Computed values

At the r2SCAN+D3 level, Cl11Hg5K (space group No. 12) shows a volume of 27.1 Å³ per atom.
At the r2SCAN+rVV10 level, CuO (space group No. 180) shows a volume of 9.7 Å³ per atom. Experiment gives CuO (C2/c) a volume of 9.85 Å³/atom (diffraction).
According to DFT (r2SCAN), Y2ZnGe (space group Cmcm) has a volume of 22.0 Å³ per atom.
According to DFT (r2SCAN), H2LaNRu (space group No. 123) has a volume of 11.1 Å³ per atom.